Compound, Symmetry, Case, Functional, Remark, Result, expt.
hawleyite (cadmium sulfide), -, -, PBE+D3, doubtful, "relative permittivity ε_r (electronic contribution, averaged over directions) 6.246; long-wavelength index of refraction (isotropic average) 2.499", "electronic permittivity = 5.27 (zincblende), refractive index = 2.5 (hawleyite, at 589 nm)"
Au2SO4 (gold(I) sulfate), Fddd, -, PBE+D3(BJ), doubtful, "relative permittivity ε_r (electronic contribution, averaged over directions) 4.184; long-wavelength index of refraction (isotropic average) 2.046", -
AlCuSSe, Pmm2, -, PBEsol, doubtful, "relative permittivity ε_r (electronic contribution, averaged over directions) 7.474; long-wavelength index of refraction (isotropic average) 2.734", -
CaRbClI2, P4/mmm, at 4 gigapascals, PBE, -, "relative permittivity ε_r (electronic contribution, averaged over directions) 3.408; long-wavelength index of refraction (isotropic average) 1.846; birefringence (n_e − n_o) -0.082", -
Ba2PCl, R-3m, -, PBEsol, doubtful, "relative permittivity ε_r (electronic contribution, averaged over directions) 5.909; long-wavelength index of refraction (isotropic average) 2.431", -
rock-salt sodium bromide, Fm-3m, -, PBE+D3, -, "relative permittivity ε_r (electronic contribution, averaged over directions) 2.876; long-wavelength index of refraction (isotropic average) 1.696; birefringence (n_e − n_o) 0.000", "electronic permittivity = 2.64 (square of refractive index), refractive index = 1.6412 (at 589.3 nm)"
AlIn2P2As, Imm2, "-3% strain along [010], no Poisson relaxation", PBEsol, doubtful, "relative permittivity ε_r (electronic contribution, averaged over directions) 10.61; long-wavelength index of refraction (isotropic average) 3.257", -
Mo2Se3Te, P3m1, +1% biaxial strain in the (0001) plane, LDA, doubtful, "relative permittivity ε_r (electronic contribution, averaged over directions) 15.81; long-wavelength index of refraction (isotropic average) 3.976", -